rhombohedral NaCrSe2 in R3m, no. 160 by PBEsol → magnetic moment 0.75 μB/atom; vs experiment: NaCrSe2 (R-3m): saturation moment per atom = 0.75 μB (single crystal, in a saturating field, 2 K, SQUID magnetometry)
orthorhombic MnFeB3 in Cmcm, no. 63 by r2SCAN → magnetic moment 0.80 μB/atom
orthorhombic CoAg2Al2 in Fmmm, no. 69 by r2SCAN → magnetic moment 0.38 μB/atom
orthorhombic Ni5Ag3 in Cmmm, no. 65 by LDA → magnetic moment 0.22 μB/atom